Calculated properties

formula & space group & system & theory & remark & result & experiment \\
\hline
CuAu-ordered Al0.5Ga0.5As & - & biaxially strained by +3% in the (110) plane & PBE+D3 & - & energy relative to the unstrained cell 13.29 meV/atom; mean in-plane stress, positive in tension 2.941 GPa & - \\
InAlO3 & R-3c, no. 167 & - & MACE-MPA-0 (machine-learned potential) & - & volume 10 Å³/atom & - \\
GeCPb6 & Cm, no. 8 & - & GGA-PBEsol & - & volume 27 Å³/atom & - \\
GeBiGaTe4 & - & free-standing 2D crystal & GGA-PBEsol & - & density of states within about 0.2 eV of the Fermi level 0.379 states/eV per atom & - \\
Al4Ta3C6 & R-3m, no. 166 & - & GGA-PBE & - & formation energy -0.3 eV/atom & - \\
FeCo2Ni & C2/m, no. 12 & - & EAM (force field) & - & shear modulus (Hill average) 57.54 GPa; Young's modulus (Hill average) 154.5 GPa; Poisson's ratio (Hill average) 0.342; longitudinal speed of sound in a polycrystal 5.269 km/s; transverse speed of sound in a polycrystal 2.579 km/s; elastic Debye temperature 386.0 K & - \\
defect chalcopyrite cadmium gallium selenide & I-4, no. 82 & biaxially strained by -1% in the (110) plane & GGA-PBEsol & - & electron effective mass 0.13 m_e & unstrained CdGa2Se4 (I-4): electron mass = 0.14 m_e (single crystal, 13 K, analysis of measured exciton spectra) \\
Pb3HfTi2O9 & Cmmm, no. 65 & - & GGA-PBEsol & - & electron effective mass 0.71 m_e & - \\
ordered K0.5Na0.5GaTe2 & I422, no. 97 & - & r²SCAN & without LO-TO splitting & highest zone-center phonon 228 cm-1 & - \\
ordered SrHf0.5Ti0.5O3 & Amm2, no. 38 & under uniaxial strain of +1.2% in the [100] direction & r²SCAN & - & longest distance from Sr to its first shell of neighbours 3.008 Å; mean transverse strain -0.314 % & - \\
HfSi2N4 & R3m, no. 160 & - & GFN1-xTB (tight binding) & - & volume 10 Å³/atom & - \\
BaSnS3 & P3m1 & - & GGA-PBE & doubtful & density of states within about 0.2 eV of the Fermi level 0.262 states/eV per atom & - \\